DFT results

According to GGA-PBEsol, Au6GaSb in Pmm2 has a density of 15.86 g/cc, a mean distance to the closest neighbouring atom of 2.831 Å, a cell length a of 4.547 Å, a lattice constant b of 6.486 Å, a c-axis lattice parameter of 4.874 Å and an average of the 12 shortest interatomic distances from the Au site of 2.954 Å.

At the PBE+U level, KCr₄Mn₃O₁₂ in Im3̄ shows a magnetization M of 1.1 Bohr magnetons per atom.

According to SevenNet-l3i5 (machine-learned potential), Ru6GaSn in P-6m2 has an elastic modulus C44 of 10.97 GPa.

Experimentally, TiC (Fm-3m) has a volume of 10.13 Å³/atom (diffraction). At the GGA-PBEsol level, TiC in P63/mmc shows a volume of 12 A^3/atom.

At the GGA-PBEsol level, chalcopyrite CuGaS2 in I-42d shows an E_f of -0.6 eV/atom.

Experimentally, TaV2 (Fd-3m) has a volume of 15.29 Å³/atom (diffraction). At the PET-OMAD-S (machine-learned potential) level, C15 Laves phase TaV₂ shows a volume of 15 A^3/atom.

At the r²SCAN level, Ba₂SbI in P4/mmm shows a calculated band-gap energy of 0.0 eV.

According to GGA-PBEsol, HfNiGe₂Si₂ in F222 (lattice parameters set to TiNiGe₂Si₂ values) has a calculated band-gap energy of 0.0 eV.

According to PET-MAD-S 1.6 (machine-learned potential), NaCuSe in P4/nmm (uniaxially strained by +2.4% along [110], zero transverse strain) has a lowest zone-centre optic mode frequency (negative when imaginary) of 56.20 1/cm.

Measurements on unstrained NbSe2 (P63/mmc) find a band gap of 0 eV (a metal, no gap). According to LDA, NbSe₂ (niobium(IV) selenide) in R3̄m (lattice parameters set to NbS₂ values) has a calculated band-gap energy of 0.0 eV.

At the GGA-PBE level, IrMn in P4/mmm (uniaxially strained by +3% along [110], zero transverse strain) shows a density of states within about 0.2 eV of the Fermi energy of 0.957 states/eV per atom, an average Fermi velocity of 5.031 10⁵ m/s and an electron spin polarization in an energy window around EF of 17.18 %.

Measurements on SiO2 (phase not stated) find a band gap of 9.0 eV (300 K). According to HSE06@PBE, SiO₂ (silicon(IV) oxide) in I4/mmm has a calculated band-gap energy of 7.2 eV.

At the r²SCAN level, Pb₂NbTiO₆ in Pmm2 shows a density of states within about 0.2 eV of the Fermi energy of 0.256 states/eV per atom.

At the AM05 level, A15 V₃Al shows a magnetization M of 0.2 Bohr magnetons per atom.

According to GGA-PBE, InScPI in P6̄m2 (lattice parameters set to InScAsI values) (remark: doubtful) has a density of states within about 0.2 eV of the Fermi energy of 0.305 states/eV per atom.

At the PET-OMat-S (machine-learned potential) level, Mg₃Cd₂Zn₃Te₈ in Cmm2 shows a Voigt–Reuss–Hill shear modulus of 15.32 GPa, an aggregate Young's modulus Y (VRH) of 40.37 GPa, a ν (Hill average) of 0.317, an isotropic aggregate VP of 3.467 km s⁻¹, a polycrystalline transverse sound velocity of 1.794 km s⁻¹ and a Debye temperature (elastic) of 186.4 K.

According to SevenNet-0 (machine-learned potential), InGa₂AlO₆ in Cm has an E_f of -2.1 eV/atom.

As measured, Ni (Fm-3m) has a volume of 10.94 Å³/atom (diffraction). At the GGA-PBE level, Ni (nickel) shows a volume of 11 A^3/atom.

At the SevenNet-l3i5 (machine-learned potential) level, ordered AlP₀.₅As₀.₅ in R3m shows a volume of 22 A^3/atom.

At the GGA-PBE level, Nb₂S₅ in I4/mmm (under 6 GPa) shows a density of states within about 0.2 eV of the Fermi energy of 0.375 states/eV per atom.

According to HSE, Co₃InPbS₂ in R3̄m (remark: doubtful: the step to a band edge, which was taken from another method's bands, may not hold here) has a calculated Eg^dir of 0.738 eV.

At the GGA-PBEsol level, PbPS₃ in P2₁/c shows a volume of 23 A^3/atom.

At the r2SCAN+D3(BJ) level, TiPt3Se8 in C2/m (-1.2% biaxial strain in the (100) plane) shows a cell length a of 23.52 Å, a lattice constant b of 3.643 Å, a c-axis lattice parameter of 6.266 Å, a density of 8.097 g/cc, a mean distance to the closest neighbouring atom of 2.514 Å and a minimum first-shell coordination distance d_min of Ti of 2.567 Å.

According to SevenNet-l3i5 (machine-learned potential), ordered Sn₀.₅Si₀.₅C in P3m1 has a Voigt–Reuss–Hill shear modulus of 96.41 GPa, an aggregate Young's modulus Y (VRH) of 244.7 GPa, an elastic modulus C11 of 307.6 GPa, an elastic modulus C12 of 126.2 GPa, an elastic modulus C13 of 86.02 GPa and an elastic modulus C33 of 381.2 GPa.

At the GFN1-xTB (tight binding) level, SnSi3Ge4 in R3m (remark: doubtful: the gap is so narrow that the bands may be crossed or inverted) shows a calculated Eg^dir of 0.632 eV.

According to GGA-PBE, rhombohedral tetraaluminium tricarbide in R3̄m (-1.6% biaxial strain parallel to (0001)) has a calculated Eg^dir of 2.000 eV.

At the r2SCAN+D3(BJ) level, In₃AlP₃As in Pmmm shows a density of states within about 0.2 eV of the Fermi energy of 0.498 states/eV per atom.

According to r²SCAN, Na2ZnPbO4 in C2221 (remark: doubtful: it includes the strain energy of another functional's geometry) has an E_f of -1.4 eV/atom.

According to GGA-PBEsol, K₂TaNbO₆ in Pm has a volume of 13 A^3/atom.

According to MS2, BaCd₂CTe in P3m1 (remark: doubtful: it includes the strain energy of another functional's geometry) has an E_f of 0.1 eV/atom.

According to r²SCAN, In₂GaAlO₆ in Cm (remark: doubtful: it includes the strain energy of another functional's geometry) has an E_f of -2.2 eV/atom.

At the PBE+D3(BJ) level, SbTaP₂I₂ in P6̄m2 (under 0.5 GPa) shows a cell length a of 3.811 Å, a c-axis lattice parameter of 12.47 Å, a density of 6.547 g/cc, a mean distance to the closest neighbouring atom of 2.769 Å, a minimum first-shell coordination distance d_min of Ta of 2.486 Å and a maximum first-shell Ta–neighbour separation r_max of 2.486 Å.